According to TPSS, NbFe6Ge6 (P6/mmm, hexagonal) has a N(E) within ~0.4 eV of E_F of 0.729 states/eV per atom, a spin polarization around the Fermi energy of -21.26 % and a largest local spin magnetic moment μ_spin of 2.119 Bohr magnetons. When NbFe6Ge6 (P6/mmm) is measured, the ordered moment is 2.05 μB (for Fe, 2 K, powder neutron diffraction). According to GGA-PBE, Zr2Ni8AgGa (R3m, rhombohedral) (biaxially strained by -3% in the (0001) plane, cell otherwise fixed) has a N(E) within ~0.4 eV of E_F of 0.718 states/eV per atom, a ΔE vs. the undeformed cell of 32.90 meV atom⁻¹ and a direction-averaged in-plane stress σ_ip (positive for tension) of -14.13 GPa. At the r²SCAN level, Ti5SnN6 (C2/m, monoclinic) shows a N(E) within ~0.4 eV of E_F of 0.444 states/eV per atom. At the WC level, TaHfW2N4 (Cm) shows a N(E) within ~0.4 eV of E_F of 0.267 states/eV per atom. At the GGA-PBE level, MnPd2 (Pnma, orthorhombic) (uniaxially strained by +1% along [001]) shows a N(E) within ~0.4 eV of E_F of 0.482 states/eV per atom and a largest local spin magnetic moment μ_spin of 3.782 Bohr magnetons. When unstrained MnPd2 (orthorhombic, Pnma) is measured, the ordered moment is 4 μB (powder, for Mn, sample with 32 at% Mn, neutron diffraction). At the GGA-PBE level, WGeSi (Pm, monoclinic) (+1% (001) biaxial strain) shows a N(E) within ~0.4 eV of E_F of 0.219 states/eV per atom, a ΔE vs. the undeformed cell of 4.082 meV atom⁻¹ and a direction-averaged in-plane stress σ_ip (positive for tension) of 4.541 GPa. At the r²SCAN level, WRu3O8 (C2/m, monoclinic) shows a N(E) within ~0.4 eV of E_F of 0.530 states/eV per atom. According to revPBE, Ca2Ni6P5 (I4/mmm, tetragonal) (4 GPa) has a N(E) within ~0.4 eV of E_F of 0.538 states/eV per atom.